Computed values

| Compound | Space group | Case | Method | Remark | Result | measured |
|---|---|---|---|---|---|---|
| α-cadmium sulphate | Pmn2₁ | - | DD-r²SCANH with spin-orbit coupling | - | computed E_gap 7.37 eV | - |
| In2Te | P-3m1 | - | r²SCAN+rVV10 | - | formation energy per atom -0.27 eV per atom | In2Te (phase not stated): formation enthalpy -0.276 eV/atom (298 K) |
| cubic PmTmMg₂ intermetallic | Fm-3m | - | r²SCAN | 4f moments left out | net magnetization 0.00 μB per atom | - |
| monoclinic Na₂(NO₃)(OH) | Cm | - | r²SCAN+rVV10 | - | net magnetization 0.00 μB per atom | - |
| cubic cesium tin triiodide | Pm-3m | - | optB86b-vdW | - | D_calc 4.50 g/cm^3; ΔE vs. competing phases 31 meV per atom | - |
| orthorhombic La₄InAl₃ intermetallic | Amm2 | - | r²SCAN | - | D_calc 5.67 g/cm^3; cohesive energy 4.10 eV per atom; density of states at the Fermi level 0.354 per eV per atom | - |
| demicheleite-(Cl) (BiSCl) | Pnma | - | r²SCAN+D4 | - | net magnetization 0.00 μB per atom | - |
| K2ThF6 | P-62m | - | r²SCAN | - | formation energy per atom -3.89 eV per atom | - |
| rhombohedral scandium ruthenium antimonide (ScRuSb) | R-3m | - | r²SCAN | - | D_calc 7.19 g/cm^3; ΔE vs. competing phases 183 meV per atom; density of states at the Fermi level 1.05 per eV per atom | - |
| BiPaO4 | I41/amd | - | r²SCAN, harmonic | - | lowest optical phonon frequency ω_opt(Γ) in r2SCAN (< 0 if imaginary) 74 cm⁻¹; highest optical phonon frequency at the Gamma point calculated with r2SCAN without LO/TO splitting 633 cm⁻¹; minimum r2SCAN phonon frequency at cell-doubling zone-boundary points (negative if imaginary) 57 cm⁻¹; r2SCAN most negative phonon frequency (0 if no imaginary modes) 0 cm⁻¹; highest r2SCAN phonon frequency 633 cm⁻¹; ⟨ω_ph⟩ (r2SCAN) 278 cm⁻¹ | - |
| LiAuZn2 | Fm-3m | - | r²SCAN, from the optical spectrum | - | plasma frequency of the conduction electrons 8.96 eV | - |
| cubic InBr (indium(I) bromide) | Fm-3m | - | r²SCAN | - | computed E_gap 1.44 eV | InBr (Cmcm): band gap 2.13 eV (an indirect exciton gap, at 2 K, by wavelength-modulated absorption, on a single crystal) |
| monoclinic InSbS₂ | Pc | - | DD-RSH-CAM with spin-orbit coupling | - | computed excess of the smallest direct bandgap over the fundamental bandgap at the DD-RSH-CAM level 0.09 eV | - |
| triclinic MgZn(SeCN)₄ | P1 | - | HSE | - | computed E_gap 4.34 eV | - |
| trigonal LiGe₂S | P-3m1 | - | HSE | - | computed lowest direct bandgap 0.73 eV; D_calc 3.69 g/cm^3 | - |
| Li2SiF6 | P-31m | - | r²SCAN | - | static dielectric constant κ 6.8 | - |
| tetragonal Ti₅SiSb₂ | I4/mcm | - | r²SCAN | - | computed E_gap 0.00 eV | - |
| monoclinic Zn₂Br₇Cl | C2/c | - | r²SCAN+rVV10 | - | D_calc 3.88 g/cm^3; ΔE vs. competing phases 32 meV per atom; cohesive energy 2.12 eV per atom | - |
| hexagonal calcium tantalum tungsten nitride (Ca₂TaWN₄) | P-6m2 | - | PBEsol with the coupling to phonons | - | Sommerfeld coefficient 7.29 mJ/(mol K²) | - |
| rock-salt zirconium monophosphide | - | - | r²SCAN+rVV10 | - | D_calc 5.52 g/cm^3; ΔE vs. competing phases 43 meV per atom; cohesive energy 6.29 eV per atom; density of states at the Fermi level 0.45 per eV per atom | density 5.43 g/cm³ (α, X-ray) |
| ZrPdSn | F-43m | - | r²SCAN | - | bulk modulus B 129 GPa | - |
| TlCrSe2 | R-3m | - | r²SCAN+rVV10 | - | D_calc 7.44 g/cm^3; ΔE vs. competing phases 7 meV per atom; cohesive energy 3.59 eV per atom; density of states at the Fermi level 0.11 per eV per atom | - |
| tetragonal Ta₂CN₂ | P-4m2 | - | r²SCAN | - | formation energy per atom -0.61 eV per atom | - |
| CaCl2F8 | P4/mcc | - | r²SCAN | with a line 85% as strong at 393 cm⁻¹ | Raman shift of the strongest line from 120 to 400 cm⁻¹ 163 cm⁻¹ | - |
| monoclinic Ba₄O₃(O₂) | Pm | - | r²SCAN | - | maximum electromechanical coupling coefficient k_t² 10.6 %; maximum longitudinal piezoelectric strain coefficient 22.6 pC/N; highest longitudinal piezoelectric stress constant 1.41 C/m²; maximum effective transverse piezoelectric coefficient e31,f 1.03 C/m²; piezoelectric voltage coefficient g_33 along the direction of its maximum 102.9 mV m/N; largest ratio of the squared effective piezoelectric coefficient e31,f to the absolute permittivity 5.1 GPa | - |
| monoclinic NbO₂(CNO) | C2 | - | r²SCAN+rVV10 | - | V/N 14.8 A^3/atom | - |
| orthorhombic CuGe₂P₃ | Imm2 | - | GGA-PBEsol | - | PBEsol orientation-averaged coefficient of linear thermal expansion α at 300 K in the full quasiharmonic approximation 6.5 ppm/K; proportion of the expansion from γ > 0 modes offset by γ < 0 modes at 300 K in PBEsol 9 % | CuGe2P3 (E1, F-43m): linear thermal expansion coefficient 8.21 10⁻⁶/K |
| tetragonal LuOBr (lutetium oxybromide) | P4/nmm | - | r²SCAN+rVV10 | without LO-TO splitting | highest-frequency Γ mode without LO–TO splitting 585 cm⁻¹ | - |
| rhombohedral Tl₂WO₃(TeO₃) | R3m | - | DD-r²SCANH with spin-orbit coupling | - | computed E_gap 3.76 eV | - |
| WTeO5 | P21 | no spin | r²SCAN+rVV10 | - | formation energy per atom -1.79 eV per atom | - |
| hexagonal sodium yttrium platinum phosphide (NaYPt₂P₂) | P6₃/mmc | - | a learned potential, harmonic, on a structure that the potential relaxed and DFT didn't | - | wavenumber of the lowest-lying q = 0 optical phonon computed with an ML potential (negative for an unstable mode) 26 cm⁻¹; ML-potential frequency of the top Gamma-point phonon excluding the LO shift 346 cm⁻¹; phonon ω_min over cell-doubling q (ML potential, < 0 if imaginary) 17 cm⁻¹; largest imaginary phonon frequency from a machine-learning potential (given as negative, 0 if none) 0 cm⁻¹; MLIP maximum phonon frequency 379 cm⁻¹; average vibrational frequency calculated with a machine-learned force field 169 cm⁻¹ | - |
| rhombohedral AgInS₂ (AIS) | R-3m | - | r²SCAN | - | high-frequency dielectric constant 9.45; lowest optic-mode frequency ω_opt,min 62 cm⁻¹; highest zone-centre vibrational frequency including the LO shift 280 cm⁻¹; ν(Ag) with the other atoms fixed 67 cm⁻¹ | - |